First-principles data

## TiNbAl6 [C2/m], biaxially strained by -3.6% in the (100) plane
DFT (PBEsol) results
density of states within about 0.2 eV of the Fermi energy: 0.280 states/eV per atom
energy relative to the unstrained structure: 43.45 meV/atom
average in-plane stress (tensile positive): -13.17 GPa

## Sb2STe2, ultrathin sheet
DFT (PBEsol) results
calculated min. direct gap: 0.857 eV

## BaPO3 [P21/c], uniaxially strained by +1.5% along [100]
DFT (PBE) results
cell volume per atom: 18.0 A^3/atom

## 3R-MoSSe [R3m]
r²SCAN+rVV10 results
remark: without LO-TO splitting
highest phonon wavenumber at q = 0 (without LO–TO splitting): 439 cm-1
experimental value: MoSSe (Janus 2H-type monolayer, P3m1): highest zone-centre phonon 444 cm⁻¹ (monolayer, 10 K, Raman)

## hcp silver, biaxially strained by +1.5% in the (0001) plane
r2SCAN meta-GGA results
remark: without LO-TO splitting
highest phonon wavenumber at q = 0 (without LO–TO splitting): 165 cm-1

## HfZrO4, sheet, +2% uniaxial strain in its plane, at right angles to a shortest lattice vector
PET-MAD-S 1.6 (machine-learned potential) results
minimum optical phonon frequency ω_min at the Γ point (imaginary modes negative): 71.43 cm-1

## cubic sodium bismuthide
DFT (PBEsol) results
cell length a: 7.602 angstrom
mass density: 4.203 g cm⁻³
mean nearest-neighbour distance: 3.292 angstrom
experimental value: Na3Bi (P63/mmc): density 3.7 g/cm³ (X-ray density)

## Na2InScO4 [P-3m1]
DFT (PBEsol) results
remark: doubtful
orientationally averaged electronic relative permittivity εr,∞: 4.097

## fluorite-type strontium chloride
DFT (PBEsol) results
minimum optical phonon frequency ω_min at the Γ point (imaginary modes negative): 140.9 cm-1
orientationally averaged electronic relative permittivity εr,∞: 3.017
zero-frequency electronic refractive index (directional average): 1.737
birefringence (ne − no): 0.000
experimental value: electronic permittivity 2.7 (fluorite, 80 K), refractive index 1.6

## AlB5N6 [Cm], biaxially strained by +1.6% in the (001) plane
DFT-LDA results
cell volume per atom: 6.6 A^3/atom

## Pt6GaAl [P4/mmm], at 1.5 GPa
DFT (PBEsol) results
density of states within about 0.2 eV of the Fermi energy: 0.637 states/eV per atom

## ZrSe2 (zirconium diselenide) [P42/nmc]
SCAN results
calculated min. direct gap: 0.899 eV
experimental value: ZrSe2 (P-3m1): smallest direct gap 1.61 eV

## Ti3Ta3Al2C4 [P-3m1]
PET-MAD-S 1.6 (machine-learned potential) results
elastic constant C44: 145.8 GPa
νH: 0.192
polycrystalline P-wave velocity: 6.218 km s⁻¹
polycrystalline transverse sound velocity: 3.838 km s⁻¹
elastic Debye temperature θD: 536.9 K

## Al2InGaO6 [P-3m1], +2.25% uniaxial strain along [0001]
PBE0@PBE results
calculated band gap: 5.25 eV

## Ca2HfRuO6 [P4/mmm]
SevenNet-0 (machine-learned potential) results
cell volume per atom: 13.0 A^3/atom

## HfMoCo2Si2 [Pmc21], biaxially strained by +1.5% in the (001) plane
r2SCAN meta-GGA results
density of states within about 0.4 eV of the Fermi energy: 0.545 states/eV per atom

## LiMnAsO4 (lithium manganese arsenate) [I-4], uniaxially strained by +0.8% along [001]
DFT (PBE) results
total magnetic moment per atom: 0.71 μ_B/atom

## NaAlTe2 [I4/mcm], biaxially strained by -1% in the (001) plane
DFT (PBE) results
calculated band gap: 1.11 eV

## SnGe2SiO8 [C2/m], -0.5% uniaxial strain along [001]
DFT (PBEsol) results
first-shell O bond distance (max.): 2.037 angstrom
avg. transverse strain εT: 0.175 %

## cubic strontium titanate [Pm-3m], biaxially strained by +0.75% in the (001) plane
PET-MAD-S 1.6 (machine-learned potential) results
cell volume per atom: 12.0 A^3/atom
experimental value: unstrained SrTiO3 (Pm-3m): volume 11.85 Å³/atom (diffraction)

## rutile FeF2 [P42/mnm]
PBE+U results
remark: not the ground state
total magnetic moment per atom: 1.33 μ_B/atom
experimental value: FeF2 (amorphous): saturation moment per atom 1.3 μB (film, approximate; saturated at high field, below 21 K, magnetization)

## CPb9 [I-4]
SevenNet-l3i5 (machine-learned potential) results
remark: doubtful: it relaxed to a cell whose proportions differ from the given one's by over 8%
elastic constant C11: 39.04 GPa
elastic constant C12: 42.42 GPa
elastic constant C13: 34.76 GPa
elastic constant C33: 34.82 GPa
elastic constant C44: 0.93 GPa

## ZrTaSi4 [Pmma]
DFT-LDA results
density of states within about 0.4 eV of the Fermi energy: 0.391 states/eV per atom

## tetragonal ruthenium sesquisilicide [P-4c2], biaxially strained by +0.75% in the (001) plane
DFT (PBEsol) results
εzz (z normal to the (001) plane): -0.617 %